Simulation summary

We ran PET-OMAD-S (machine-learned potential) on NbAs (space group I41md, no. 109) (at a pressure of 5 GPa) and found that its stiffness matrix element C44 is 80.79 GPa, its νH is 0.303, its polycrystalline longitudinal elastic wave velocity vl is 5.850 km s⁻¹, its transverse elastic wave velocity in the polycrystal is 3.112 km s⁻¹ and its elastic-constant Debye temperature TD is 405.1 K. Experimentally, NbAs (Weyl semimetal phase, I41md) at ambient pressure has a Debye temperature of 450 K (single crystal, calorimetric, thermal relaxation calorimetry).
We ran PET-OMAD-S (machine-learned potential) on TaSiC2 (space group R3m, no. 160) and found that its stiffness matrix element C44 is 55.99 GPa, its νH is 0.311, its polycrystalline longitudinal elastic wave velocity vl is 6.387 km s⁻¹, its transverse elastic wave velocity in the polycrystal is 3.343 km s⁻¹ and its elastic-constant Debye temperature TD is 483.5 K.